[HSE06 hybrid DFT] aluminum nitride (AlN) (space group Pnnm, orthorhombic): calculated direct band gap = 5.43 eV [expt.: AlN (F-43m): smallest direct gap = 5.93 eV (film, spectroscopic ellipsometry)]
[HSE06 hybrid DFT] ordered Ta1.25Nb0.75O3 (space group R3, rhombohedral): calculated direct band gap = 1.11 eV, calculated energy gap including spin-orbit interaction = 0.98 eV, mass per unit volume = 8.42 g/cm3, decomposition energy (negative if stable) = -1 meV/atom
[HSE06 hybrid DFT] Zn5Ga12O2N14 (space group Pnnm, orthorhombic): calculated direct band gap = 1.94 eV
[HSE06 hybrid DFT] cesium scandium selenide CsScSe2 (space group R-3m, rhombohedral): calculated direct band gap = 2.93 eV
[r2SCANh] barium gallate (BaGa2O4) (space group P-31m, trigonal): calculated direct band gap = 4.49 eV, mass per unit volume = 5.24 g/cm3, decomposition energy (negative if stable) = 20 meV/atom
[r2SCAN meta-GGA] CsTiBO4 (space group P63mc): calculated direct band gap = 4.39 eV
[HSE06+D3] W7Te6S8 (space group P-6, hexagonal): calculated direct band gap = 1.33 eV, calculated energy gap including spin-orbit interaction = 0.97 eV, mass per unit volume = 8.84 g/cm3, decomposition energy (negative if stable) = 50 meV/atom
[HSE06 hybrid DFT] Tl2GaTi(AsO4)3 (space group P213, cubic): calculated direct band gap = 4.11 eV
[HSE06 hybrid DFT] barium gold tin telluride BaAu2SnTe4 (space group I222, orthorhombic): calculated direct band gap = 0.67 eV
[HSE06 hybrid DFT] lanthanum copper zinc antimonide LaCuZnSb2 (space group P3m1, trigonal): calculated direct band gap = 0.59 eV, mass per unit volume = 6.61 g/cm3, decomposition energy (negative if stable) = 55 meV/atom
[HSE06 hybrid DFT] ordered Mg0.5Zn0.5Sb2 (space group F222, orthorhombic): calculated direct band gap = 1.14 eV
[HSE06 hybrid DFT] In3Sn(PF6)3Cl2 (space group P1, triclinic): calculated direct band gap = 4.52 eV
[HSE06 hybrid DFT] r-BS (space group R-3m): calculated direct band gap = 4.27 eV
[r2SCAN+rVV10] MoNS (space group P63/mmc, hexagonal): calculated direct band gap = 1.63 eV
[HSE06 hybrid DFT] Sr4Sb2Se (space group I-42d, tetragonal): calculated direct band gap = 1.75 eV
[HSEsol] TlBiSe2 (space group R-3m): calculated direct band gap = 0.39 eV, mass per unit volume = 8.19 g/cm3, decomposition energy (negative if stable) = -47 meV/atom